First-principles data

AlN$_4$Ti$_3$ [Pm$\bar{3}$m, #221], at the lattice parameters of Sc$_3$AlN$_4$
functional: SevenNet-l3i5 (machine-learned potential)
G$_H$: 90.65 GPa
polycrystalline Young's modulus (Hill): 226.9 GPa
elastic stiffness coefficient c$_{11}$: 227.4 GPa
elastic stiffness coefficient c$_{12}$: 114.4 GPa
elastic stiffness coefficient c$_{44}$: 124.4 GPa

PbSSeZn [R3m, #160]
functional: PBEsol0
calculated energy gap: 2.31 eV

CoCuO$_8$Rh$_4$ [F$\bar{4}$3m, #216], uniaxial [001] strain of -2.25%
functional: DFT-PBEsol
remark: doubtful
D(E) averaged from about 0.4 eV below to about 0.4 eV above E$_F$: 0.435 states/eV per atom
spin polarization near E$_F$: -27.52 %

ordered InTe0.5Se0.25S0.25 [P3m1]
functional: PBE+D3(BJ)
elastic stiffness coefficient c$_{44}$: 10.15 GPa

HfSnSi2O8 [Immm]
functional: SevenNet-0 (machine-learned potential)
lowest zone-centre optic mode frequency (negative when imaginary): 57.55 cm-1

PtSi [Pm$\bar{3}$m, #221]
functional: revTPSS
E$_f$: -0.32 eV atom⁻¹
experiment: PtSi (Pnma): formation enthalpy -120 kJ/mol (298.15 K)

ordered Ga$_{0.5}$Al$_{0.5}$N [P3m1, #156], -2.4% (0001) biaxial strain
functional: revPBE
strain energy: 18.82 meV/atom
half-trace of the in-plane stress tensor (compression negative): -10.84 GPa

Ge$_2$InSbTe$_5$ [P3m1, #156]
functional: r2SCAN+rVV10
cell parameter a: 4.208 Å
c: 17.42 Å
ρ$_{calc}$: 6.338 g/cm3
avg. NN distance r$_{NN}$: 2.900 Å
minimum first-shell coordination distance d$_{min}$ of In: 2.894 Å
longest center-to-vertex distance in the In coordination polyhedron: 3.099 Å
experiment: Ge2InSbTe5 (trigonal, P-3m1): density 6.4356 g/cm³ (X-ray density from lattice parameters)

O$_4$TmV [I4$_1$/amd, #141], [110] axis strained by +2%, remaining dimensions unchanged
functional: DFT-PBE
maximum spin magnetic moment on a single atom: 1.847 μB
strain energy: 2.077 meV/atom
uniaxial stress (tension positive): 2.815 GPa

ClCsFRb [P4mm, #99]
functional: SevenNet-l3i5 (machine-learned potential)
remark: without LO-TO splitting
highest Γ-point phonon frequency: 161 cm-1

ordered Cd$_{0.5}$Hg$_{0.5}$Br$_2$ [P$\bar{4}$m2, #115]
functional: HSEsol
calculated min. direct gap: 2.722 eV

Li4AgF5 [R-3m], +3% biaxial strain in the (0001) plane, other dimensions held
functional: DFT-PBE
avg. NN distance r$_{NN}$: 2.129 Å
minimum first-shell coordination distance d$_{min}$ of Ag: 2.526 Å
longest center-to-vertex distance in the Ag coordination polyhedron: 2.526 Å

Pb2ZrTiO6 [P4/mmm]
functional: DFT-PBEsol
mean atomic volume: 13.1 Å³ per atom

Br$_2$Mn [C2/m, #12]
functional: DFT (LDA)
remark: doubtful
harmonic mean of the directional hole effective masses: 1.444 m0

Co$_4$Ni$_2$Rh [R3m, #160], +1.5% (0001) biaxial strain
functional: DFT-PBE
strain perpendicular to the (0001) plane: -0.870 %

ZrTiN2 [P4/mmm], -2.4% biaxial strain in the (001) plane
functional: WC
mean atomic volume: 10.4 Å³ per atom

Br$_3$CsMg [P6$_3$/mmc, #194], at the lattice parameters of CsCdBr$_3$
functional: DFT (LDA)
harmonic mean of the directional hole effective masses: 1.166 m0

spinel Co$_3$S$_4$, -1% (001) biaxial strain
functional: PET-MAD-S 1.6 (machine-learned potential)
strain energy: 2.283 meV/atom
half-trace of the in-plane stress tensor (compression negative): -2.650 GPa

CdO$_3$Si [R32, #155], at the lattice parameters of ZnSiO$_3$
functional: DFT-PBEsol
calculated energy gap: 2.60 eV
experiment: unstrained CdO3Si (P21/c): band gap 5.1 eV (powder, 10 K, synchrotron UV-VUV luminescence excitation edge)

HfO$_6$Pb$_2$Ti [I4/m, #87], -1.5% (001) biaxial strain
functional: DFT-PBE
mean atomic volume: 13.1 Å³ per atom

ordered Ge$_{0.5}$Si$_{0.5}$O$_2$ [C2, #5], pressurized to 4 GPa
functional: HSE06@PBE
calculated energy gap: 6.11 eV

Ba2Si3Ge [C222]
functional: DFT-PBE
D(E) averaged from about 0.4 eV below to about 0.4 eV above E$_F$: 0.342 states/eV per atom

Al$_3$Cu [Pm$\bar{3}$m, #221]
functional: PET-MAD-S 1.6 (machine-learned potential)
longitudinal wave speed c$_L$ in a polycrystal: 6.179 km/s
transverse wave speed c$_T$ in a polycrystalline solid: 3.254 km/s
Debye temperature from elastic constants: 444.1 K

CdI2-type Se$_2$Sn, shear strain of +3.6% between the [1$\bar{1}$00] and [0001] directions
functional: GW (G0W0 from PBE)
calculated min. direct gap: 1.703 eV
experiment: unstrained Se2Sn (CdI2 type, P-3m1): smallest direct gap 1.62 eV (single crystal, 300 K, forbidden direct transitions, optical absorption edge)